Simulation summary

Calculations on rhombohedral Al2Cu3Ge [#166] with LDA yield an atomic volume of 13 Å³/atom. Calculations on tetragonal Pb4S2SeTe [#119] (at 0.5 GPa) with HISS yield an atomic volume of 29 Å³/atom. With LAK, we obtain for L12 TiAl3 [Pm-3m] an atomic volume of 16 Å³/atom. Calculations on tetragonal GaAlN2 [#123] (+2% biaxial strain in the (100) plane) with PET-MAD-S 1.6 (machine-learned potential) yield an atomic volume of 9 Å³/atom. Calculations on tetragonal MgZn2O3 [#139] (+2.25% biaxial strain in the (001) plane) with PET-MAD-S 1.6 (machine-learned potential) yield an atomic volume of 10 Å³/atom. Calculations on Sr2Al3Zn [R-3m] with r2SCAN yield an atomic volume of 23 Å³/atom. Calculations on monoclinic Nb3WB4 [#8] with PET-OMat-S (machine-learned potential) yield an atomic volume of 11 Å³/atom. Calculations on CuSi [Pm-3m] with rSCAN yield an atomic volume of 13 Å³/atom. Calculations on rhombohedral divanadium trisulfide (V2S3) [#167] (at 6 GPa) with PBEsol yield an atomic volume of 14 Å³/atom. Calculations on monoclinic Lu2Pt2Ga [#12] with PBEsol yield an atomic volume of 19 Å³/atom. With PET-MAD-S 1.6 (machine-learned potential), we obtain for tetragonal Zn4SeSPo2 [#82] (+2% uniaxial strain along [110]) an atomic volume of 26 Å³/atom. When NaPt2 (Fd-3m) is measured, the volume is 17.45 Å³/atom (diffraction). With HSE06, we obtain for C15 NaPt2 [#227] an atomic volume of 18 Å³/atom. With HISS, we obtain for BaPt2Zn2 [I4/mmm] (at 3 GPa) an atomic volume of 20 Å³/atom. Experimentally, unstrained InN (P63mc) has a volume of 15.39 Å³/atom (diffraction). Calculations on wurtzite indium mononitride (-0.8% uniaxial strain along [11-20]) with PET-MAD-S 1.6 (machine-learned potential) yield an atomic volume of 16 Å³/atom. With PBEsol, we obtain for rhombohedral Na3CdF6 [#146] an atomic volume of 14 Å³/atom. Experiment gives NaMnCl3 (R-3) a volume of 23.36 Å³/atom (diffraction). Calculations on ilmenite-type sodium manganese trichloride with MACE-MPA-0 (machine-learned potential) yield an atomic volume of 24 Å³/atom.